First-principles data

With r2SCAN meta-GGA, we obtain for a Ce substitutional on Gd in anti-ThCr2Si2-type Gd2BiO2 (25% Ce-doped) (remark: doubtful) a spin polarisation near the Fermi level of 46.16 %.
Calculations on rhombohedral CdInPS (11-20) [R3m] (slab thickness = 6.2 Å) with DFT (PBEsol) yield a calculated smallest direct gap of 1.395 eV.
With HSE06 hybrid DFT, we obtain for tetragonal Sn3Sb2As (100) [I4/mmm] (slab thickness = 8.5 Å) a calculated band gap of 0.0 eV.
Calculations on the neutral vanadium vacancy in tetragonal TaVMoRu [P4mm] (cell size N_atoms = 32) with r2SCAN meta-GGA yield a mean outward shift of the defect site's first shell of neighbours of 0.007 Å and a largest shift of a host atom of 0.081 Å.
Calculations on a Hf substitutional on Ti (3-fold site) in rhombohedral Ti2W2C3 [R3m] (sublattice concentration 1/8) with r2SCAN+rVV10+SOC (remark: doubtful: it includes the strain energy of another functional's geometry) yield a substitution energy of 0.2 eV.
With r2SCAN-L, we obtain for trigonal CoNiCuAl2 [P3m1] a calculated band gap of 0.0 eV.
With r2SCAN meta-GGA, we obtain for monoclinic La3PdZn [C2/m] a shortest distance between two atoms of 2.461 Å.
Calculations on a sheet of trigonal TeAsCl [P3m1] (1 monolayer) with MS0 (remark: doubtful: it includes the strain energy of another functional's geometry) yield a formation energy of -0.3 eV per atom.
Calculations on orthorhombic WCo5Pt6 [Cmmm] with PET-OMat-S (machine-learned potential) yield a volume of 14 Å³ per atom.
Calculations on orthorhombic Ru3Co3Ni2 [Pmm2] with PBEsol+DMFT yield a largest lasting moment of a d shell in the paramagnet of 0.774 μB, a largest instantaneous moment of a d shell of 1.625 μB and a mass enhancement of the quasiparticles of 1.853.
With vdW-DF-cx, we obtain for a Cd substitutional on Bi in orthorhombic BiInS3 [Pnma] (sublattice concentration 1/8) a calculated widest gap near the Fermi level of 1.598 eV and a calculated gap between filled and empty levels of 0.000 eV. As measured, BiInS3 (Pnma) has a band gap of 1.3 eV (film, 500 nm, optical absorption).
Calculations on triclinic Si2Te3S [P1] with r2SCAN+D3(BJ) yield a shear modulus (Hill average) of 6.19 GPa, a Young's modulus (Hill average) of 15.95 GPa and a Poisson's ratio (Hill average) of 0.288.
Calculations on tetragonal Ti4Pd4Zn (001) [I4/mmm] (slab thickness = 3.8 Å) with DFT (PBEsol) yield a surface energy of 2.0 J/m².
Calculations on SrH2S2 [P-3m1] with r2SCAN+D4 yield a calculated band gap of 4.0 eV.
Calculations on tetragonal CaCo4Sn6 (001) [I-42m] (slab thickness = 4.6 Å) with HSE06 hybrid DFT yield a work function of 4.5 eV.
With r2SCAN meta-GGA, we obtain for orthorhombic LaNi3Zn2 (110) [Cmcm] (slab thickness = 6.1 Å) a work function of 3.3 eV.
With r2SCAN+rVV10, we obtain for a neutral Co vacancy in Ti3WCo2 [P4/mmm] (24-atom cell) a density of states within about 0.4 eV of the Fermi level of 0.871 states/eV per atom.
With DFT (PBEsol), we obtain for cubic HfMnIrRh (110) [F-43m] (slab thickness = 4.4 Å) a net magnetic moment of 1.0 μB per atom.
With HSE06 hybrid DFT, we obtain for an Ir substitutional on Sn in chalcopyrite ZnSnAs2 [I-42d] (10% Ir-doped) a calculated widest gap near the Fermi level of 0.637 eV and a calculated gap between filled and empty levels of 0.000 eV. In the lab, undoped ZnSnAs2 (I-42d) shows a band gap of 0.67 eV.
With r2SCAN+SOC, we obtain for tetragonal MgAu5Cu4 [P4/mmm] (remark: doubtful: it includes the strain energy of another functional's geometry) a formation energy of -0.2 eV per atom.
Calculations on a sheet of orthorhombic AgS2 [Fmmm] (3 monolayers) with HSE06+D3(BJ) yield a calculated band gap of 0.0 eV.
With r2SCAN meta-GGA, we obtain for a neutral Al-on-Cu antisite defect (site 2 of 8) in trigonal RuCu8Al3 [P3m1] (cell size N_atoms = 36) a density of states within about 0.4 eV of the Fermi level of 0.371 states/eV per atom.
With rVV10, we obtain for a neutral Se interstitial in HfPt4Se10 [P-3m1] (45-atom cell, from the pure elements) a formation energy of 1.4 eV.
With r2SCAN meta-GGA, we obtain for a neutral Ta-on-Nb antisite defect in orthorhombic Ta2NbW3 [Cmmm] (cell size N_atoms = 36) a density of states within about 0.4 eV of the Fermi level of 0.714 states/eV per atom.